{"compound": "PtAg", "space_group": "Fddd, orthorhombic", "method": "HSE06", "density of states within about 0.4 eV of the Fermi level [states/eV per atom]": 0.497, "highest zone-centre vibration of the computed cell [cm⁻¹]": 190.0}
{"compound": "Co9NiIr2", "space_group": "P-62m", "method": "HSE06", "remark": "doubtful: the run may have ended in a false, metastable or unconverged electronic or spin state", "density of states within about 0.4 eV of the Fermi level [states/eV per atom]": 0.303, "spin polarisation near the Fermi level [%]": -21.30, "largest spin moment on one atom [μB]": 2.205, "energy of mixing from Co3Ni and Co3Ir in the P-6m2 structure [meV/atom]": -11.87}
{"compound": "Ba4Ir2Pt2C3N", "space_group": "Fmmm, orthorhombic", "method": "SG4", "density of states within about 0.4 eV of the Fermi level [states/eV per atom]": 0.407}
{"compound": "RuPt2", "space_group": "C2/m, monoclinic", "method": "PBEsol", "density of states within about 0.4 eV of the Fermi level [states/eV per atom]": 1.315}
{"compound": "Fe8Co2AlSn", "space_group": "I4/mmm, tetragonal", "method": "r2SCAN", "density of states within about 0.4 eV of the Fermi level [states/eV per atom]": 0.650, "spin polarisation near the Fermi level [%]": -52.19, "largest spin moment on one atom [μB]": 2.930}
{"compound": "PtCu4", "space_group": "I4/m, tetragonal", "method": "r2SCAN+rVV10", "density of states within about 0.4 eV of the Fermi level [states/eV per atom]": 0.341}
{"compound": "Ta2CrCo3", "space_group": "R-3m, rhombohedral", "method": "vdW-DF2", "density of states within about 0.4 eV of the Fermi level [states/eV per atom]": 1.444}
{"compound": "Sr3Li", "space_group": "Pm-3m, cubic", "method": "PBEsol", "density of states within about 0.4 eV of the Fermi level [states/eV per atom]": 1.077, "shear modulus (Hill average) [GPa]": 4.76, "Young's modulus (Hill average) [GPa]": 12.63, "highest zone-centre vibration of the computed cell [cm⁻¹]": 171.2, "energy of mixing from Sr and Li in the Fm-3m structure [meV/atom]": 67.77, "Poisson's ratio (Hill average)": 0.327}
{"compound": "TaSnSe2", "space_group": "P-6m2, hexagonal", "method": "LDA", "density of states within about 0.4 eV of the Fermi level [states/eV per atom]": 0.431}
{"compound": "LiCaZn4Ga2Al2", "space_group": "C222", "method": "LDA", "density of states within about 0.4 eV of the Fermi level [states/eV per atom]": 0.333, "highest zone-centre vibration of the computed cell [cm⁻¹]": 321.4}
{"compound": "Zr4VCr3Ge4", "space_group": "C2/m, monoclinic", "method": "r2SCAN", "remark": "doubtful: the cells may be in different spin or electronic states, so their differences needn't come from the stated change", "density of states within about 0.4 eV of the Fermi level [states/eV per atom]": 0.482, "highest zone-centre vibration of the computed cell [cm⁻¹]": 283.2}
{"compound": "CaYRh2", "space_group": "Cmmm", "method": "r2SCAN+D3(BJ)-ATM", "density of states within about 0.4 eV of the Fermi level [states/eV per atom]": 0.385}
{"compound": "AgSn", "space_group": "P2/m, monoclinic", "method": "PBEsol", "density of states within about 0.4 eV of the Fermi level [states/eV per atom]": 0.346}
{"compound": "W2GaC", "space_group": "Cm, monoclinic", "method": "SG4", "density of states within about 0.4 eV of the Fermi level [states/eV per atom]": 0.576}
{"compound": "TaFeNiGa", "space_group": "I-4m2, tetragonal", "method": "r2SCAN", "density of states within about 0.4 eV of the Fermi level [states/eV per atom]": 0.326, "spin polarisation near the Fermi level [%]": 28.49, "largest spin moment on one atom [μB]": 1.523}
{"compound": "Mg3Hf2ZrPd6", "space_group": "Immm, orthorhombic", "method": "r2SCAN+SOC", "density of states within about 0.4 eV of the Fermi level [states/eV per atom]": 0.565}
{"compound": "Pt4S3Se5", "space_group": "P3m1", "system": "+2% biaxial strain in the (0001) plane", "method": "rev-vdW-DF2", "density of states within about 0.4 eV of the Fermi level [states/eV per atom]": 0.259}
{"compound": "Ba2RuCdO6", "space_group": "C2/m, monoclinic", "method": "PBEsol", "density of states within about 0.4 eV of the Fermi level [states/eV per atom]": 0.406, "spin polarisation near the Fermi level [%]": 72.13, "highest zone-centre vibration of the computed cell [cm⁻¹]": 727.8, "largest spin moment on one atom [μB]": 1.055}
{"compound": "NbWRu6Si4", "space_group": "I4/mmm", "method": "HSE06", "density of states within about 0.4 eV of the Fermi level [states/eV per atom]": 0.346, "highest zone-centre vibration of the computed cell [cm⁻¹]": 436.5}
{"compound": "magnesiocoulsonite (MgV2O4)", "system": "+3% biaxial strain parallel to (001), zero out-of-plane strain", "expt.": "MgV2O4 (Fd-3m): ordered moment = 0.47 μB (for V, the component along c, at a low temperature, by neutron diffraction, on a single crystal)", "method": "PBEsol", "remark": "not the ground state", "density of states within about 0.4 eV of the Fermi level [states/eV per atom]": 0.649, "spin polarisation near the Fermi level [%]": 86.18, "largest spin moment on one atom [μB]": 1.601, "energy relative to the unstrained cell [meV/atom]": 20.49, "mean in-plane stress, positive in tension [GPa]": 9.701}
{"compound": "Cr3MnSn2", "space_group": "P4mm, tetragonal", "method": "PBEsol+SOC", "density of states within about 0.4 eV of the Fermi level [states/eV per atom]": 1.075}
{"compound": "pyrite-type PtSb2", "space_group": "Pa-3, cubic", "system": "-2.25% biaxial strain parallel to (001), zero out-of-plane strain", "method": "mBEEF", "density of states within about 0.4 eV of the Fermi level [states/eV per atom]": 0.125, "energy relative to the unstrained cell [meV/atom]": 23.54, "mean in-plane stress, positive in tension [GPa]": -8.040}
{"compound": "HfZr4VN6", "space_group": "P3m1", "method": "PBEsol", "remark": "not the ground state; doubtful", "density of states within about 0.4 eV of the Fermi level [states/eV per atom]": 0.449, "shear modulus (Hill average) [GPa]": 160.3, "Young's modulus (Hill average) [GPa]": 403.0, "elastic constant C11 [GPa]": 471.1, "elastic constant C12 [GPa]": 160.2, "elastic constant C13 [GPa]": 195.3}
{"compound": "Ti4SnGeAs2Te4", "space_group": "I-42m, tetragonal", "method": "LDA", "density of states within about 0.4 eV of the Fermi level [states/eV per atom]": 0.569}